Computed values

We ran PBE on K2Ba3Sr3 (11-20) [R3m, #160] (10.6 Å thick) and found that its work function Φ is 2.44 eV.
We ran r²SCAN on Ti3O2 (10-11) [R-3c, #167] (6.3 Å thick) and found that its work function Φ is 2.91 eV.
We ran PBE+D3 on a sheet of CuSnO2 [P4mm, #99] (3-layer-thick film) (remark: doubtful) and found that its work function Φ is 5.02 eV.
We ran PBEsol on η-diiron carbide (001) (7.0 Å thick) and found that its work function Φ is 4.61 eV.
When CaPd2P2 (100) [I4/mmm, #139] (8.2 Å thick) is calculated with PBE, the work function Φ is 3.85 eV.
When a (100) film of InAl6 (approximately 14 Å thick, {221} in cubic notation) is calculated with PBEsol, the work function Φ is 4.04 eV.
We ran PBEsol on BaPb (100) [Cmcm, #63] (5.3 Å thick) and found that its work function Φ is 2.26 eV.
When the (001) surface of MoSi2-type Hf2Cu [I4/mmm] (5.6 Å film) is calculated with PBEsol, the work function Φ is 3.90 eV.
When Ta2CAl (11-20) [R-3m, #166] (4.6 Å thick) is calculated with PBEsol, the work function Φ is 3.83 eV.
When a sheet of 3R-niobium disulphide (3-layer-thick film) is calculated with PBE+D3(BJ), the work function Φ is 6.10 eV.
When a sheet of ReSTe [R3m, #160] (number of layers: 1) is calculated with PBE+D3(BJ) (remark: doubtful), the work function Φ is 4.64 eV.
We ran BLYP on AgCu2Sn (001) [Cmcm, #63] (6.6 Å thick) and found that its work function Φ is 4.08 eV.
When alpha-tungsten monoboride (110) [I4_1/amd, #141] (4.4 Å thick) is calculated with LDA, the work function Φ is 4.98 eV.
We ran PBE on the (100) surface of ZrCuSi2 [P4/nmm] (3.7 Å film) and found that its work function Φ is 4.61 eV.
When the (11-20) surface of PtCoOSe [R3m] (4.6 Å film) is calculated with PBE, the work function Φ is 4.73 eV.
We ran PBEsol on the (11-20) facet of NiAl (nickel monoaluminide) [R-3m, #166] (8.1 Å thick) and found that its work function Φ is 4.35 eV. Experimentally, NiAl (CsCl structure (B2), Pm-3m) has a work function of 4.81 eV ((110) face, photoemission low-energy cutoff).
When a sheet of HfTaSe2Te2 [Pm, #6] (3-layer-thick film) is calculated with PBE+D3(BJ) (remark: doubtful), the work function Φ is 4.72 eV.
When inverse Heusler Mn2RuSi (110) (8.1 Å thick) is calculated with r²SCAN (remark: doubtful), the work function Φ is 4.67 eV.
When B2 cobalt aluminide (110) [Pm-3m, #221] (12.0 Å thick) is calculated with PBEsol, the work function Φ is 4.97 eV.
When Ti3MoSi2C6 (100) [C2, #5] (4.8 Å thick) is calculated with PBEsol, the work function Φ is 4.28 eV.
When WC-type niobium mononitride (11-20) (5.9 Å thick) is calculated with PW91, the work function Φ is 3.63 eV. As measured, NbN (phase not stated) has a work function of 3.92 eV.
We ran r²SCAN+D3(BJ)-ATM on a (110) film of InAs (indium(III) arsenide) (thickness ≈ 13 Å, N substituted for the outermost As) and found that its work function Φ is 4.69 eV.
We ran PBE on a (001) film of PdAg2 (~9 Å thick ({110} of the parent cubic lattice), outermost Ag replaced by Au) and found that its work function Φ is 5.02 eV.
We ran rev-vdW-DF2 on B1 scandium mononitride (001) (13.5 Å thick) and found that its work function Φ is 3.88 eV.